We ran PBE0@PBE on Sn₂Se₃S (space group Cm) and found that its computed minimum direct band gap is 2.107 eV.
When GaAl₃P₄ (space group P-43m) (+0.8% biaxial strain in the (111) plane) is calculated with HSE06@PBE, the computed minimum direct band gap is 2.288 eV.
When Li₂HOCl (space group Pnma) (+2.4% biaxial strain in the (001) plane, other dimensions held) is calculated with HSE06@PBE, the computed minimum direct band gap is 6.841 eV.
We ran r2SCAN on rutile hafnium(IV) oxide (+1.5% biaxial strain in the (001) plane) and found that its computed minimum direct band gap is 4.319 eV. Experimentally, unstrained HfO2 (monoclinic, P21/c) has a smallest direct gap of 5.61 eV (powder, 300 K, diffuse reflectance).
We ran PBE0 on AlInN₂ (space group P3m1) and found that its computed minimum direct band gap is 2.770 eV. Measurements on Al0.5In0.5N (alloy, wurtzite, P63mc) find an optical gap of 2.56 eV (film, sputtered on sapphire, degenerate n-type 10^20-10^21 cm-3, Burstein-Moss shifted).
We ran PBEsol on CsTlP2S6 (space group Imm2) (-1.2% biaxial strain in the (100) plane) and found that its computed minimum direct band gap is 1.634 eV.
When rock-salt PbSe (space group Fm-3m) (+1% biaxial strain in the (111) plane, other dimensions held) is calculated with LAK, the computed minimum direct band gap is 1.200 eV. Experiment gives unstrained PbSe (rocksalt, Fm-3m) a smallest direct gap of 0.29 eV (300 K, direct).
We ran GW (G0W0@PBE) on InGaSe2 (space group R3m) and found that its computed minimum direct band gap is 1.110 eV.
When 2H delafossite copper aluminum dioxide is calculated with LDA, the computed minimum direct band gap is 2.569 eV.
When SnSi₁₁ (space group Pmm2) is calculated with r2SCAN, the computed minimum direct band gap is 0.493 eV.
We ran HSE06@PBE on GeSiO4 (space group I41md) and found that its computed minimum direct band gap is 4.991 eV.
We ran HSE06 on hexagonal diamond Si (space group P63/mmc) and found that its computed minimum direct band gap is 1.748 eV. In the lab, Si (diamond, Fd-3m) shows a smallest direct gap of 3.4 eV (approximate).